Simulation summary

When In₃Ga₃SeS₂Te₃ (P1) is calculated with r²SCAN+D3(BJ), the cell volume per atom is 29 Å^3/atom.
We ran MACE-MPA-0 (machine-learned potential) on LiAl2NbO6 (R3) and found that its cell volume per atom is 10 Å^3/atom.
We ran PET-OMat-S (machine-learned potential) on Ta₄W₅ (P3̄m1) and found that its cell volume per atom is 17 Å^3/atom.
We ran r²SCAN+rVV10 on Co3Ga2Ge2 (Immm) and found that its cell volume per atom is 13 Å^3/atom.
We ran DFT-PBEsol on Au₅Sn (P1̄) and found that its cell volume per atom is 18 Å^3/atom. In the lab, Au5Sn (R32) shows a volume of 17.88 Å³/atom (diffraction).
When InAl3As4 (R3m) is calculated with PET-MAD-S 1.6+D3(BJ) (machine-learned potential), the cell volume per atom is 24 Å^3/atom.
When Mg4CdS5 (I-4m2) is calculated with PET-OMAD-S (machine-learned potential), the cell volume per atom is 23 Å^3/atom.
When NaLuTe₂ (R3̄m) is calculated with AM05, the cell volume per atom is 30 Å^3/atom.
When Pt₂Pb₃Se₂Te₃ (R3m) is calculated with SG4, the cell volume per atom is 25 Å^3/atom.
We ran DFT (LDA) on TaPd (P4/nmm) and found that its cell volume per atom is 16 Å^3/atom.
When CdB (R3̄m) is calculated with rev-vdW-DF2 (remark: doubtful: it relaxed to a cell whose proportions differ from the given one's by over 8%), the cell volume per atom is 14 Å^3/atom.
When Lu₂PbCl₂ (R3̄m) is calculated with optB88-vdW, the cell volume per atom is 27 Å^3/atom.
When Ca₃ZnO₄ (Pm) is calculated with mBEEF, the cell volume per atom is 16 Å^3/atom.
We ran PET-OMAD-S (machine-learned potential) on Cd3ZnSe3Te (Cm) and found that its cell volume per atom is 28 Å^3/atom.
We ran DFT-PBEsol on CsCdP (P6̄m2) and found that its cell volume per atom is 32 Å^3/atom.
When Zr4Ta4CuAu3 (I4mm) is calculated with EAM (force field) (remark: doubtful: it relaxed to a cell whose proportions differ from the given one's by over 8%), the cell volume per atom is 19 Å^3/atom.